First-principles data

Compound  Space group  Method  Result  observed
ZnWO4  P2/c, no. 13  r2SCAN  volume 11.0 Å³ per atom  volume = 11.03 Å³/atom (diffraction)
MnP-type NiSi  Pnma, no. 62  r2SCAN  share of the positive part of the expansion at 300 K that modes with a negative Grüneisen parameter cancel, by r2SCAN 0.00 %; mean linear thermal expansion at 300 K in the full quasi-harmonic approximation by r2SCAN 9.9 10⁻⁶/K; thermal stress on silicon for each kelvin (from the expansion by r2SCAN) 2.26 MPa/K  NiSi (Pnma): linear thermal expansion coefficient = 12 10⁻⁶/K (approximate average for polycrystalline thin film)
Al8Si  I4/mmm  r2SCAN  magnetic moment 0.00 μB per atom  -
Sc5AsTe5  C2/m, no. 12  Meep, on r2SCAN  wire-grid extinction ratio at 365 nm 23.7 dB; wire-grid transmittance at 365 nm 67 %  -
SmScO3  Pnma, no. 62  Boltzmann equation in r2SCAN  share of the lattice thermal conductivity that is tunnelling between modes at 300 K by the Boltzmann equation in r2SCAN 9.45 %; ratio of the best direction's lattice thermal conductivity to the worst's at 300 K by the Boltzmann equation in r2SCAN 1.19; lattice thermal conductivity in its worst direction at 300 K by the Boltzmann equation in r2SCAN 4.21 W/(m K); mean width of the phonons, as a share of their frequency, at 300 K by the Boltzmann equation in r2SCAN 2.64 %; mean lattice thermal conductivity in r2SCAN at 300 K 4.58 W/(m K)  -
Nd2MgNi2  P4/mbm, no. 127  r2SCAN  phonon-limited resistivity at 300 K along the best direction 46.69 μΩ cm  -
SbAs3Te6(10-3) surface  P21/m, no. 11  r2SCAN+D4  surface energy 0.18 J/m²  -
Ag6ScF12  R-3, no. 148  HSE06  computed least direct gap 0.22 eV  -